Calculated properties

Crystal, Space group, System, Theory, Remark, Result, experiment
Ti2NbAlC2, P3m1, "molybdenum substitutional on niobium (6-fold site), site fraction 1/8", PBE, -, lattice parameter along the a axis 3.104 Å; length of lattice vector c 18.68 Å; mean dopant–neighbour distance over the 6 closest atoms 2.229 Å; per-atom volume change ΔV/V_0 -0.445 %, -
Ga2InAl2N5, Cm, -, PBEsol, doubtful, hole conductivity effective mass (directional harmonic mean) 0.800 m0, -
In2PSb, P3m1, "(11-20)-oriented surface, thickness t = 6.7 Å", PBE, -, CBM depth below vacuum 4.27 eV, -
BaPbTi2O6, I4mm, "nitrogen substitutional on oxygen (next to 2 Ti), site fraction 1/24", HSE06, -, theoretical HOMO-LUMO energy gap ΔE_HL 1.773 eV; total spin moment m_s of the cell 1 μB; maximum site-projected spin moment 0.607 μB, -
beta-lutetium pyrosilicate, -, "(110)-oriented surface, thickness t = 15.9 Å", PBEsol, -, theoretical lowest direct bandgap 4.086 eV, "bulk Lu2Si2O7 (C2/m): optical gap = 7.15 eV (10 K, exciton peak in synchrotron VUV luminescence excitation)"
Ti6C5N, C2/m, -, LDA, -, shortest interatomic distance 2.117 Å, -
spinel Y2CdSe4, -, -, PET-MAD-S 1.6 (machine-learned potential), -, volume 28.9 Å³/atom, -
CuInSSe, Cc, "(010)-oriented surface, thickness t = 8.1 Å", PBE, -, surface energy 0.34 J m⁻², -
NbW2ReS8, Pmm2, -, LDA, -, mean density of states in a window of roughly ±0.4 eV centred on E_F 0.349 states/eV per atom, -
SnZnSe2, R3m, -, PBE+D3(BJ), -, lattice parameter along the a axis 3.984 Å; length of lattice vector c 23.47 Å, -
monoclinic gallium(III) oxide, -, "(100)-oriented surface, thickness t = 18.2 Å", PW91, doubtful: it includes the strain energy of another functional's geometry, surface energy 0.48 J m⁻², -
Mo2S2SeTe, P3m1, "neutral vacancy on the selenium sublattice, calculated in a cell of 24 atoms", PBE0, doubtful, total spin moment m_s of the cell 0.500 μB; maximum site-projected spin moment 0.222 μB, -
TaSn3Se8, -, "niobium substitutional on tin (site 1 of 2) in a sheet, site fraction 1/6", MACE-MPA-0 (machine-learned potential), -, substitutional energy -1.13 eV, -
Y2Sc2AlN5, Cm, "neutral antisite aluminum on the yttrium sublattice (site 1 of 2), calculated in a cell of 30 atoms", revPBE, -, theoretical maximum gap around the Fermi energy 0.691 eV; theoretical HOMO-LUMO energy gap ΔE_HL 0.691 eV, -
PdAg2, -, "(001)-oriented slab, thickness ≈ 9 Å, indexed as {110} in the underlying cubic cell, Li substituted for the outermost Ag", PBE, -, work function 3.06 eV, -
cadmium sulphide, P6_3mc, "chlorine substitutional on sulfur (site 2 of 4), site fraction 1/24", rev-vdW-DF2, -, theoretical HOMO-LUMO energy gap ΔE_HL 0.000 eV, -
orthorhombic platinum silicide, -, "(100)-oriented surface, thickness t = 11.1 Å", PBEsol, -, mean nearest-neighbour (NN) spacing 2.392 Å; separation of the film's two opposite outermost atomic planes 10.13 Å; shortest interatomic distance 2.345 Å, -
SiO2, P21, "(100) surface, 4.4 Å film", HSE06@PBE, -, theoretical lowest direct bandgap 7.364 eV, "bulk SiO2 (P42/mnm): optical gap = 8.75 eV (single crystal, 290 K, optical absorption threshold)"
CuPt-ordered GaAlAs2, R3m, "(11-20)-oriented surface, thickness t = 4.0 Å", LDA, doubtful: it includes the strain energy of another functional's geometry, surface energy 0.73 J m⁻², -
Sb2Se2Te, R-3m, "2D sheet, layer count 2", r²SCAN+D4, -, ionization potential (IP) 5.40 eV, -
CrB-type YGe, -, "(010)-oriented surface, thickness t = 21.5 Å", PBEsol, -, mean density of states in a window of roughly ±0.2 eV centred on E_F 0.516 states/eV per atom, -
titanium monosilicide, Fm-3m, "(110)-oriented surface, thickness t = 8.9 Å", PET-OMAD-S (machine-learned potential), -, surface energy 2.09 J m⁻², -
Ta4RuNi, I422, -, MACE-MPA-0 (machine-learned potential), -, shear modulus (VRH average) 63.63 GPa; VRH-averaged elastic modulus E 174.8 GPa; elastic modulus C11 317.0 GPa; elastic modulus C12 209.8 GPa; elastic modulus C13 169.2 GPa; elastic modulus C33 343.4 GPa, -
Hf3Si3N8, R3, "neutral hydrogen at an interstitial site, 28-atom cell, μ_i = μ_i(pure element)", MACE-MPA-0 (machine-learned potential), -, defect formation energy -0.20 eV, -
Pd3Ni, C2/c, "(001) surface, 4.4 Å film", PBEsol, -, work function 5.27 eV, -
β-tin, -, "(001)-oriented surface, thickness t = 8.7 Å", LDA (VWN), doubtful, mean density of states in a window of roughly ±0.2 eV centred on E_F 0.495 states/eV per atom, -
Au2SnS3, Cc, "neutral Au vacancy (site 2 of 2), 36-atom cell", PBE, -, total spin moment m_s of the cell 1 μB; maximum site-projected spin moment 0.201 μB, -
CoNiB2, C2/m, "(100)-oriented surface, thickness t = 7.2 Å", PW91, -, theoretical VBM–CBM gap 0.00 eV, -
cubic lanthanum trihydride, -, "(110)-oriented surface, thickness t = 5.9 Å", PBE, -, surface energy 0.82 J m⁻², -
Zr3Ni3Sb4, I-43d, "tin substitutional on antimony, Sn doping level: 6.25%", r2SCAN, -, lattice parameter along the a axis 9.097 Å; mean dopant–neighbour distance over the 3 closest atoms 2.548 Å; per-atom volume change ΔV/V_0 0.115 %, -
In2Ga2As3P, Fmm2, "neutral antisite gallium on the indium sublattice, -1% equibiaxial strain parallel to (010) ({100} of the underlying tetragonal lattice), 32-atom simulation cell, pure elements as reservoirs", AM05, doubtful: it includes the strain energy of another functional's geometry, defect formation energy -0.34 eV, -
HfTiN, Cmmm, "(100) surface, 7.0 Å film", PBEsol, -, mean density of states in a window of roughly ±0.2 eV centred on E_F 0.706 states/eV per atom, -